DFT results

Within PET-MAD-S 1.6+D3(BJ) (machine-learned potential), InGa3As4 (space group #156) is found to have a formation energy of -0.4 eV atom⁻¹.
Within DFT-PBE, SrFeNS2 (space group P4/mmm) is found to have a formation energy of -0.5 eV atom⁻¹.
Within SevenNet-0 (machine-learned potential), NbZrBa2O6 (space group #123) is found to have a formation energy of -3.0 eV atom⁻¹.
Rh6EuSi4 (space group #187) was studied in PBE+U, where its formation energy equals -0.9 eV atom⁻¹.
Within PET-MAD-S 1.6+D3(BJ) (machine-learned potential), Zn6STe5 (space group #8) is found to have a formation energy of -0.6 eV atom⁻¹.
HgPbTe2 (space group #156) was studied in PET-MAD-S 1.6 (machine-learned potential) (remark: doubtful: it includes the strain energy of another functional's geometry), where its formation energy equals -0.2 eV atom⁻¹.
P-AlTi3C was studied in DFT-PBEsol, where its formation energy equals -0.6 eV atom⁻¹.
Pb3Sn2S2Se3 (space group R-3m) was studied in PET-MAD-S 1.6 (machine-learned potential), where its formation energy equals -0.6 eV atom⁻¹.
Within DFT-PBEsol, Al4PtTi3 (space group #6) is found to have a formation energy of -0.5 eV atom⁻¹.
PtFe (space group #166) was studied in DFT-PBE (remark: doubtful: it includes the strain energy of another functional's geometry), where its formation energy equals -0.1 eV atom⁻¹. Experimentally, PtFe (P4/mmm) has a formation enthalpy of -46 kJ/mol (high-temperature direct synthesis calorimetry).
NiCoFe2 (space group #187) was studied in MS2 (remark: doubtful: it includes the strain energy of another functional's geometry), where its formation energy equals 0.1 eV atom⁻¹.
Ti2CSi (space group #26) was studied in optB88-vdW (remark: doubtful: it includes the strain energy of another functional's geometry), where its formation energy equals -0.5 eV atom⁻¹.